At the PBEsol level, Ba2MgAl7 (space group P-4m2) shows a modulus of rigidity (Hill average) of 38.15 GPa, an E$_{Hill}$ of 91.98 GPa, an elastic constant C$_{11}$ of 93.00 GPa, an elastic constant C$_{12}$ of 22.87 GPa, an elastic constant C$_{13}$ of 34.79 GPa and an elastic constant C$_{33}$ of 99.55 GPa.
According to r2SCAN+SOC, NbRe4 (space group I4/mmm) has a ΔH$_{f}$ of 0.08 eV/atom.
According to optB88-vdW, RhInSn (space group Ima2) has an average volume per atom of 21.0 Å3/atom.
According to LDA, Mn$_{2}$Fe$_{7}$ (space group P$\bar{3}$1m) (remark: not the ground state; doubtful) has a calculated VBM–CBM gap of 0.00 eV.
According to PET-OMAD-S (machine-learned potential), Pd2HgCu3 (space group P4/mmm) has an elastic constant C$_{11}$ of 140.4 GPa, an elastic constant C$_{12}$ of 159.4 GPa, an elastic constant C$_{13}$ of 136.1 GPa, an elastic constant C$_{33}$ of 192.9 GPa and an elastic constant C$_{44}$ of 70.67 GPa.
At the MACE-MPA-0 (machine-learned potential) level, MgCu$_{3}$In$_{2}$ (space group P$\bar{3}$m1) shows a modulus of rigidity (Hill average) of 12.87 GPa, an E$_{Hill}$ of 36.53 GPa, an elastic constant C$_{11}$ of 111.5 GPa, an elastic constant C$_{12}$ of 68.49 GPa, an elastic constant C$_{13}$ of 47.56 GPa and an elastic constant C$_{33}$ of 125.1 GPa.
According to HSE06, SnSbO$_{2}$I (space group I4mm) has a calculated lowest direct band-gap energy E$_{dir}$ of 2.476 eV.
According to PBEsol, Mn$_{2}$Fe$_{2}$HfZrSi$_{4}$ (space group C222) (sheared by +5.4% between the [010] and [001] axes) has a calculated VBM–CBM gap of 0.00 eV.
According to r2SCAN, Fe$_{2}$Pd$_{3}$Cu (space group P4/mmm) (same cell size and shape as Fe$_{2}$Pd$_{3}$Au) has a net magnetization of 1.21 μB per atom.
According to HLE17, PbBi$_{2}$TiO$_{6}$ (space group R3) (same cell size and shape as PbBi$_{2}$ZrO$_{6}$) has a calculated lowest direct band-gap energy E$_{dir}$ of 2.721 eV.
According to SCAN+rVV10, TiRhAg2 (space group I4/mmm) has an electronic DOS in a window of about ±0.2 eV centered on the Fermi energy of 0.403 states/eV per atom and a mean Fermi speed of 4.112 10⁵ m/s.
According to r2SCAN, Ga$_{3}$VO$_{7}$ (space group R3m) has a ΔH$_{f}$ of -2.20 eV/atom.
At the r2SCAN level, Mg$_{2}$Ga$_{3}$AlO$_{8}$ (space group R3m) shows a ΔH$_{f}$ of -2.54 eV/atom.
According to LDA, Ti$_{3}$Nb$_{3}$C$_{4}$Si$_{2}$ (space group P3m1) has an electronic DOS in a window of about ±0.4 eV centered on the Fermi energy of 0.383 states/eV per atom.
At the r2SCAN level, TiMoNiAl (space group F$\bar{4}$3m) shows a lowest q = 0 optical phonon frequency ν$_{opt}$ (minus sign if imaginary) of 186.8 cm⁻¹.
According to HSE06+D3(BJ), LaCl$_{2}$I (space group R$\bar{3}$m) has a calculated VBM–CBM gap of 3.76 eV.
According to GW (G0W0 from PBE), Sr$_{2}$TlIO$_{6}$ (space group R3) has a calculated lowest direct band-gap energy E$_{dir}$ of 4.191 eV.
At the HSE12s level, BaAu$_{2}$In$_{2}$ (space group I4/mmm) shows a calculated VBM–CBM gap of 0.00 eV.
At the vdW-DF3-opt1 level, Zn$_{2}$AsN$_{3}$ (space group Cmc2$_{1}$) shows a calculated VBM–CBM gap of 1.29 eV.
At the PBEsol level, ZnGe (space group P$\bar{1}$) (same cell size and shape as AlGe) shows an electronic DOS in a window of about ±0.2 eV centered on the Fermi energy of 0.501 states/eV per atom, a mean Fermi speed of 6.927 10⁵ m/s, an isotropically averaged Drude plasma energy of 6.343 eV and an orientationally averaged ρλ figure of merit of 10.39 10⁻¹⁶ Ω m².
According to PBEsol, W2Nb4C5Si (space group P3m1) has an elastic constant C$_{33}$ of 624.0 GPa, an elastic constant C$_{44}$ of 121.4 GPa, a polycrystalline Poisson's ratio ν (Hill average) of 0.289, a polycrystalline P-wave velocity of 6.972 km/s, a polycrystalline shear wave velocity of 3.800 km/s and a Debye temperature from elastic wave velocities of 555.9 K.
According to optB88-vdW, anosovite-type Ta$_{3}$N$_{5}$ has a ΔH$_{f}$ of -1.44 eV/atom. Measurements on it find a formation enthalpy of -849.8 kJ/mol (powder, high-temperature oxide melt drop solution calorimetry).
According to PBEsol, Ba$_{4}$HfGe$_{3}$O$_{12}$ (space group P4/mmm) has a crystallographic density D$_{x}$ of 7.572 g/cc, an average nearest-neighbor distance of 2.094 Å, a unit cell dimension a of 5.605 Å, a c lattice constant of 7.941 Å and a mean distance between the barium site and the 8 closest atoms of 2.780 Å.
At the PBEsol level, LuCuSSe (space group P3m1) (remark: without LO-TO splitting) shows a maximum zone-center phonon frequency (no LO-TO splitting) of 328 cm⁻¹.
According to r2SCAN, CoNiRu$_{4}$ (space group P4/mmm) has a lowest q = 0 optical phonon frequency ν$_{opt}$ (minus sign if imaginary) of 99.20 cm⁻¹.
At the PBEsol level, BaLa$_{2}$ZnTe$_{5}$ (space group I4/mcm) shows a lowest q = 0 optical phonon frequency ν$_{opt}$ (minus sign if imaginary) of 36.99 cm⁻¹.
At the r2SCAN level, Mg$_{2}$Cd$_{2}$ZnTe$_{5}$ (space group R3m) shows an average volume per atom of 33.3 Å3/atom.
According to r2SCAN, Sr2ZrMnO6 (space group Fm-3m) (remark: not the ground state) has a ΔH$_{f}$ of -3.12 eV/atom.
According to r2SCAN+rVV10, NbRh$_{3}$ (space group Pm$\bar{3}$m) ((110) biaxial strain, ε = -3%) has an electronic DOS in a window of about ±0.2 eV centered on the Fermi energy of 0.509 states/eV per atom and a mean Fermi speed of 5.651 10⁵ m/s.
According to PET-OMat-S (machine-learned potential), TaNb$_{3}$W$_{2}$Zn$_{2}$ (space group I4mm) has an average volume per atom of 16.8 Å3/atom.
According to PBEsol, Zn2PN3 (space group Cmc21) (-2% uniaxial strain along [100]) has a lowest q = 0 optical phonon frequency ν$_{opt}$ (minus sign if imaginary) of 127.3 cm⁻¹, an average electronic part of the relative permittivity of 5.464 and a zero-frequency electronic refractive index (directional average) of 2.337.
According to r2SCAN+D3(BJ), MgCd3At8 (space group I-42m) has a highest zone-center phonon frequency of the computed cell of 265.0 cm⁻¹ and a ΔE$_{mix}$ vs. P42/nmc MgAt$_{2}$ and P42/nmc CdAt$_{2}$ of 0.447 meV atom⁻¹.